We ran PBE+D3(BJ) on the neutral point defect Se_i in 2H-WSe2 ((0001)-oriented, in-plane biaxial strain of +2.4%, supercell size 24 atoms) (remark: doubtful: the moment doesn't fit the electron count, so bands are partly filled on this k-mesh) and found that its total spin magnetic moment of the cell is 0.798 μB and its max. atomic spin moment m_s is 0.248 μB.
When tetragonal perovskite BaPbO3(100) (slab thickness = 9.0 Å) is calculated with MACE-MPA-0 (machine-learned potential), the E_surf is 0.67 J m-2.
We ran PBEsol on trigonal MgCdS2(11-20) in P3m1, #156 (slab thickness = 10.2 Å) and found that its IP is 6.25 eV.
When the (010) surface of In2GaAlAs4 in Cm (4.2 Å film) is calculated with HSE06@PBE, the EA is 3.39 eV.
We ran WC on a two-dimensional structure of WMoTe2Se2 and found that its density of electronic states g(E) within roughly 0.4 eV on either side of the Fermi level is 0.256 states/eV per atom.
We ran PBEsol on triclinic Sn2SiGeSe8 in P-1, #2 and found that its average distance between Si and its 6 nearest neighbours is 2.514 Å.
When tetragonal Sr2TiSnO6 in I4/m, #87 is calculated with PBE, the ρ is 5.624 g cm⁻³, the average distance from each atom to its closest neighbor is 2.114 Å, the lattice parameter a is 5.647 Å, the cell length c is 8.107 Å, the average distance between Ti and its 6 nearest neighbours is 1.975 Å and the average distance between Sn and its 6 nearest neighbours is 2.075 Å.
When a two-dimensional structure of SnBiSbTe4 is calculated with HSEsol (remark: doubtful), the IP is 5.50 eV.
We ran HSE06 on tetragonal Y2O2Te in I4/mmm, #139 and found that its calculated band gap is 1.73 eV.
When monoclinic Ni2GeSi(010) in P2_1/m, #11 (slab thickness = 8.4 Å) is calculated with PBEsol, the average distance from each atom to its closest neighbor is 2.263 Å, the film thickness measured between the outermost atomic centers is 6.898 Å and the shortest interatomic distance d_min is 2.223 Å.
We ran r²SCAN on the neutral point defect P_In (site 5 of 6) in triclinic In6P5Sb in P1, #1 (36-site supercell, all Δμ = 0 relative to the elemental phases) (remark: doubtful: it includes the strain energy of another functional's geometry) and found that its formation energy E_f is 2.86 eV.
We ran SevenNet-l3i5 (machine-learned potential) on the (11-20) surface of In2PSb in R-3m (8.0 Å film) and found that its E_surf is 0.35 J m-2.
We ran PBE on the neutral point defect V_O (next to 2 Hg and 4 Mg) in orthorhombic Mg3HgO4 in Cmmm, #65 (32-atom host supercell) and found that its mean outward relaxation of the nearest neighbours around the defect is -0.034 Å and its greatest distance moved by any host atom is 0.482 Å.
We ran HSE06+D3(BJ)-ATM on the neutral point defect V_Sr in monoclinic SrTiGeO5 in P2_1/c, #14 (32-atom host supercell) (remark: doubtful) and found that its total spin magnetic moment of the cell is 2 μB.
When orthorhombic Ti2CoAuGe2 in Pmn2_1, #31 is calculated with MACE-MPA-0 (machine-learned potential), the mean atomic volume is 15.4 Å³/atom.
When A15 Mo3Si in Pm-3n, #223 is calculated with PBEsol, the lattice parameter a is 4.858 Å. Experimentally, Mo3Si (Pm-3n) has a = 4.89 Å.
When Cd3ZnTeS3 in R3m is calculated with Stillinger-Weber (force field), the isotropic aggregate V_S is 2.590 km/s and the elastic Debye temperature θ_D is 290.9 K.
We ran PBEsol+D3(BJ) on In3Ga3S2Se4 in Cm and found that its electron band mass is 0.10 m₀.
When the point defect Cr_W in tetragonal WSi2 in I4/mmm, #139 (-1.2% (001) epitaxial strain, dopant fraction 1/9) is calculated with PBEsol, the density of electronic states g(E) within roughly 0.4 eV on either side of the Fermi level is 0.146 states/eV per atom.
When tetragonal Ti4CS(100) in I-4m2, #119 (slab thickness = 8.9 Å) is calculated with PBE, the E_vac − E_F is 3.49 eV.
We ran MACE-MPA-0 (machine-learned potential) on cubic YAuPb in F-43m, #216 and found that its E_f is -0.68 eV/atom.
When the point defect Ti_Hf in trigonal HfZrCN in P3m1, #156 (1 of 9 replaced) is calculated with r²SCAN, the ΔE_sub is 0.58 eV.
We ran PBE on orthorhombic In5P2As2Sb in Imm2, #44 and found that its E_f is -0.20 eV/atom.
When Cd substituting for Al in AlInGa2O6 in R3 (1 in 4) is calculated with r²SCAN, the lattice parameter a is 5.118 Å, the cell length c is 13.69 Å, the average distance from the dopant site to its 6 nearest neighbors is 2.192 Å and the atomic volume change ΔΩ/Ω_0 is 2.707 %.
We ran PBE+D3(BJ) on monoclinic HfTe2 in C2/m, #12 and found that its lattice parameter a is 6.732 Å, its length of lattice vector b is 3.883 Å, its cell length c is 6.564 Å, its ρ is 8.396 g cm⁻³, its average distance from each atom to its closest neighbor is 2.869 Å and its average distance between Hf and its 6 nearest neighbours is 2.870 Å.
When a two-dimensional structure of monoclinic YBr3 in C2/m, #12 (layer count 3) is calculated with r²SCAN+rVV10, the IP is 7.74 eV.
We ran PBEsol on tetragonal WGeSi(110) in I4mm, #107 (slab thickness = 11.5 Å) and found that its average distance from each atom to its closest neighbor is 2.550 Å, its film thickness measured between the outermost atomic centers is 9.584 Å and its shortest interatomic distance d_min is 2.482 Å.
When fcc Ru is calculated with PBEsol, the mean atomic volume is 13.4 Å³/atom. Experimentally, Ru (P63/mmc) has a volume of 13.57 Å³/atom (diffraction).
We ran r²SCAN on rhombohedral KLaO2 in R-3m, #166 and found that its calculated largest E_g near the Fermi energy is 4.253 eV and its calculated HOMO-LUMO energy gap ΔE_HL is 4.253 eV.
We ran r²SCAN on trigonal C2Si in P3m1, #156 and found that its mean atomic volume is 8.9 Å³/atom.
We ran optB88-vdW on the (11-20) surface of Nb2CN in P-6m2 (8.9 Å film) and found that its E_vac − E_F is 4.35 eV.
When the point defect In_Ta in trigonal TaSiC2 in P3m1, #156 (1 of 9 replaced) is calculated with PBEsol, the ΔE_sub is 1.36 eV.